Li2BiNbO6 (space group R3); PBE; calculated lowest direct band-gap energy E_dir: 1.544 eV
ordered Sn₀.₄Ge₀.₆S₀.₂Se₀.₈ (space group Cm), +0.5% biaxial strain in the (001) plane; r²SCAN; volume per atom: 25.1 Å^3/atom
gadolinium lead germanide (Gd₂PbGe₂) (space group P4/mbm); PBE+U; ΔE_f: -0.64 eV atom⁻¹
scandium yttrium nitride (Sc₂YN₃) (space group P3̄m1), +1% biaxial strain in the (0001) plane; PBEsol; strain along the (0001) plane normal: -0.477 %
titanium ruthenium aluminum carbide (Ti₅RuAlC₃) (space group R3m); MACE-MPA-0 (machine-learned potential); ΔE_f: -0.72 eV atom⁻¹
ordered Sn₀.₅Ge₁.₅SiN₄ (space group Pm); MACE-MPA-0 (machine-learned potential); bulk elastic modulus: 148 GPa
barium magnesium arsenide (BaMgAs) (space group I4/mmm); SCAN (remark: doubtful: it includes the strain energy of another functional's geometry); ΔE_f: -0.42 eV atom⁻¹
RhCoAl₂ intermetallic (space group P4/mmm); PBE; bulk elastic modulus: 186 GPa
ZnGeN₂ (space group P3m1), on the lattice of ZnSiN2; TPSS; calculated energy gap: 0.00 eV; vs experimental value: unstrained ZnGeN2 (Pna21): band gap = 3.4 eV (direct)
magnesium iridium silicide (MgIr₂Si) (space group Fm3̄m); r²SCAN; volume per atom: 13.4 Å^3/atom
Li₃OCl (space group Pm3̄m); SevenNet-0 (machine-learned potential); minimum optical phonon frequency ω_min at the Γ point (imaginary modes negative): 86.46 cm⁻¹
Co₂ZrSn₂ intermetallic (space group I4/mmm); MACE-MPA-0 (machine-learned potential); minimum optical phonon frequency ω_min at the Γ point (imaginary modes negative): -33.75 cm⁻¹
Bi2Sb2Se3TeS2, sheet; PBE; lattice constant a: 4.111 Å; lattice parameter b: 7.125 Å; mean nearest-neighbour (NN) spacing: 2.827 Å; geometric thickness (center to center of the outermost atoms): 7.248 Å
GaAlBN3 (space group P3m1); r²SCAN; ρ_calc: 4.456 g/cm3; mean nearest-neighbour (NN) spacing: 1.733 Å; lattice constant a: 2.970 Å; c-axis length: 7.294 Å; average of the 4 shortest interatomic distances from the Ga site: 1.900 Å
HfMo2N3 (space group C2/m), C2/m order with 50% unlike pairs; r²SCAN; calculated energy gap: 0.00 eV
V₆PtPd intermetallic (space group P4/mmm); PET-OMat-S (machine-learned potential); ΔE_f: -0.18 eV atom⁻¹
Y2CN (space group R-3m); PET-OMat-S (machine-learned potential); volume per atom: 15.6 Å^3/atom
calcium indium germanide (Ca₂InGe) (space group Fmmm), on the lattice of Ca2CdGe; PBE+D3; calculated energy gap: 0.00 eV
MnP-type PdSi (space group Pnma), +1.5% biaxial strain in the (001) plane, other dimensions held; PET-OMAD-S (machine-learned potential); strain-induced change in total energy: 6.576 meV atom⁻¹; direction-averaged in-plane stress σ_ip (positive for tension): 4.577 GPa
ordered Ge₀.₅Si₂Sn₀.₅C₂ (space group R3m), +1.6% biaxial strain in the (0001) plane; revPBE+D3(BJ) (remark: doubtful); strain-induced change in total energy: 7.159 meV atom⁻¹
CuRuRhNiAl4 (space group Pmm2), +0.75% shear strain between [100] and [010]; r²SCAN; mean nearest-neighbour (NN) spacing: 2.528 Å; shortest Cu nearest-neighbour distance: 2.545 Å; longest Cu–neighbour distance in the first coordination sphere: 2.990 Å
strontium lead fluoride (SrPbF₄) (space group P4/nmm); r²SCAN+D3(BJ); volume per atom: 15.9 Å^3/atom
Co3Al2GeO8 (space group Imm2), -2.25% uniaxial strain along [100]; PBE; largest local spin magnetic moment μ_spin: 2.422 μ_B
Mn₃Sn intermetallic (space group P6₃/mmc), no spin; PW91; mean density of states in a window of roughly ±0.2 eV centred on E_F: 2.554 states/eV per atom
ordered PtS₀.₅Te₀.₅, two-dimensional structure, -0.5% uniaxial strain along a shortest lattice vector; PET-OMat-S (machine-learned potential); strain-induced change in total energy: 0.065 meV atom⁻¹; 2D uniaxial stress σ (positive in tension): -0.207 N/m
alpha-Ti; PBEsol; mean density of states in a window of roughly ±0.2 eV centred on E_F: 1.057 states/eV per atom; mean magnitude of the group velocity on the Fermi surface: 2.774 10⁵ m/s
AuCuSn2 (space group C2/m); PET-OMAD-S (machine-learned potential); ΔE_f: -0.14 eV atom⁻¹
ordered Sn₀.₅Ge₀.₂₅Si₀.₂₅O₂ (space group Pmmm), +2% biaxial strain in the (100) plane; PBE; volume per atom: 11.1 Å^3/atom
GeAs₂STe₃ (space group Imm2); PBE; volume per atom: 27.9 Å^3/atom
cubic BaCl2 (space group Fm-3m); SevenNet-0 (machine-learned potential); Voigt–Reuss–Hill shear modulus: 8.50 GPa; modulus of elasticity (Hill average): 23.04 GPa; elastic stiffness c11: 43.02 GPa; elastic stiffness c12: 18.30 GPa; elastic stiffness c44: 6.59 GPa; Poisson's ratio ν_H in the Hill approximation: 0.355
hcp Ni (space group P63/mmc), -2.4% biaxial strain in the (11-20) plane; r²SCAN; mean density of states in a window of roughly ±0.2 eV centred on E_F: 1.798 states/eV per atom; mean magnitude of the group velocity on the Fermi surface: 2.377 10⁵ m/s; spin polarization P close to the Fermi level: -84.04 %; largest local spin magnetic moment μ_spin: 0.712 μ_B; strain-induced change in total energy: 15.98 meV atom⁻¹; direction-averaged in-plane stress σ_ip (positive for tension): -7.833 GPa; vs experimental value: unstrained Ni (Fm-3m): ordered moment = 0.62 μB (for Ni, neutron scattering)
ordered Ta₀.₂Nb₀.₈P (space group Amm2); r²SCAN; mean density of states in a window of roughly ±0.2 eV centred on E_F: 0.190 states/eV per atom